Simulation summary

LiH2N in Fddd by r²SCAN+D3(BJ) => calculated E_g^dir 4.076 eV
SiO2 in Cc, at 4 GPa by PBE+D3(BJ) => calculated E_g^dir 5.956 eV [measured: SiO2 (P42/mnm) at ambient pressure: optical gap 8.75 eV (single crystal, 290 K, optical absorption threshold)]